DFT results

formula  symmetry  system  expt.  functional  remark  magnetization M [μ_B/atom]
MnIn12  Im-3  at 2 GPa  -  LDA  -  0.24
rhombohedral AlCu4Ni2  R3m  (0001) biaxial strain, ε = -1.6%  -  HSE06  -  0.17
orthorhombic NiPtFe3Cu  Pmm2  pressurized to 2.5 GPa  -  GAM  -  1.62
tetragonal U3Si2C2  I4/mmm  -  -  HSE06  -  0.74
trigonal Sn2FeBa3O9  P-3m1  -  -  sX-LDA  -  0.27
hexagonal GaAuU  P63/mmc  -  -  r2SCAN  -  1.02
MoIr2Co  Ama2  +3% uniaxial strain along [100], other dimensions held  -  PBEsol  -  0.14
CrAsS4  -  sheet  -  PBEsol  -  0.32
monoclinic AlTi2BaO6  Cm  -  -  r2SCAN  -  0.10
cubic Fe  Fm-3m  [111] axis strained uniaxially by +1.5%  unstrained Fe (Im-3m): saturation moment per atom 2.22 μB (ground state)  PBEsol  doubtful  0.45
tetragonal CoZnC4N4Se4  I-4  -  -  LDA  -  0.21
KTiTe2  R3m  -  -  r2SCAN  -  0.25
orthorhombic Pt13Cr3  Amm2  -  -  HISS  not the ground state  0.79
tetragonal CoFe2ScC  P4/mmm  -  -  rVV10  doubtful: the result may owe much to the strain of another method's geometry  0.39
tetragonal Pt9MnTa2  P4/mmm  fixed Zr2MnPt9 cell  -  HISS  -  0.42
orthorhombic V3WO8  Cmmm  (001) biaxial strain, ε = +1%  -  PBEsol  -  0.36
tetragonal Mn3P  I-4  -  -  r2SCAN  -  2.35
orthorhombic PtNi  Pmma  pressurized to 9 GPa  Ni0.5Pt0.5 (alloy, Fm-3m) at ambient pressure: saturation moment per atom 0.22 μB (average moment per atom)  TM  -  0.54
tetragonal InPt2U  I4/mmm  (001) biaxial strain, ε = +1%  -  HISS  -  0.00
cubic FeTiSi2  Fm-3m  fixed MnFeSi2 cell  -  PBEsol+SOC  -  0.49
tetragonal perovskite RuSrO3  I4/mcm  +2.4% biaxial strain parallel to (100), zero out-of-plane strain  unstrained RuSrO3 (orthorhombic distorted perovskite (GdFeO3 type), Pnma): saturation moment per atom 0.28 μB (high-field magnetization)  vdW-DF-C09  -  0.34
orthorhombic Au2V  Cmcm  -1.5% biaxial strain parallel to (001), zero out-of-plane strain  -  HSE06  -  0.00
orthorhombic SnW3Mn2  Cmmm  -  -  PBEsol+SOC  doubtful: the result may owe much to the strain of another method's geometry  0.37
tetragonal Pt2MnMgN  P4/mmm  -  -  HSE06  not the ground state  0.78